Simulation summary

r2SCAN+D3(BJ) gives AuScNI [No. 160] (on the lattice of AuGaNI) a mean distance to the nearest neighbour of 2.541 Å and a mean distance from the Sc site to its 3 nearest neighbours of 1.956 Å.

DFT (PBE) predicts that intermetallic La5Fe4AuAl15 [No. 107] has a volume of 20.1 Å³/atom.

HSE06@PBE predicts that CsAuBr2Cl [No. 8] (+1% biaxial strain in the (100) plane) has a calculated band gap of 0.77 eV.

PBEsol0 predicts that Sr2ZrTiO6 [Amm2] has a calculated smallest direct gap of 5.537 eV.

rev-vdW-DF2 gives Mg3CdO4 [Pm-3m] (+2% biaxial strain in the (110) plane, other dimensions held) a calculated smallest direct gap of 2.705 eV.

As measured, BaTiO3 (P4mm) has a highest zone-centre phonon of 515 cm⁻¹ (single crystal, Raman). DFT (PBE) predicts that cubic barium titanium oxide [No. 221] (remark: without LO-TO splitting) has a top optical phonon of 453 cm-1.

In experiments on CoNi3 (alloy, Fm-3m), the saturation moment per atom is 0.9625 μB (magnetic induction). DFT (PBEsol) predicts that CoNi3 [P63/mmc] has a net moment of 0.92 μB/atom.

MACE-MPA-0 (machine-learned potential) gives Mn2CuCoGe2 (manganese copper cobalt germanide) [No. 187] an elastic constant C44 of 40.33 GPa, a Poisson's ratio (Hill average) of 0.302, a longitudinal speed of sound in a polycrystal of 4.910 km/s, a transverse speed of sound in a polycrystal of 2.615 km/s and an elastic Debye temperature of 368.0 K.

GFN1-xTB (tight binding) predicts that In2Ga3P5 (indium gallium phosphide) [No. 160] (remark: without LO-TO splitting) has a top optical phonon of 378 cm-1.

DFT (PBEsol) predicts that LaCu2Si2 (lanthanum copper silicide) [No. 139] has a volume of 16.6 Å³/atom.

DFT (PBEsol) predicts that Sc2In2AlN5 (scandium indium aluminum nitride) [No. 160] has an energy of formation of -0.99 eV/atom.

hybrid DFT (HSE06) gives MoSeTe [No. 187] (+1% biaxial strain in the (0001) plane) a calculated band gap of 0.88 eV.

DFT-LDA gives SnGe3 (tin germanide) [No. 156] (+0.5% uniaxial strain along [0001]) a density of states within about 0.2 eV of the Fermi level of 0.184 states/eV per atom, an energy relative to the unstrained cell of 0.203 meV/atom and a uniaxial stress, positive in tension of 0.554 GPa.

B3PW91 predicts that SnSiGe2 [No. 122] has a calculated band gap of 1.12 eV.

DFT-LDA predicts that GaAlAsSb [No. 156] has a bulk modulus of 64 GPa.

PBE+D3(BJ) gives Al2NP [No. 187] a lowest optical phonon at the zone centre (negative if imaginary) of -308.3 cm⁻¹.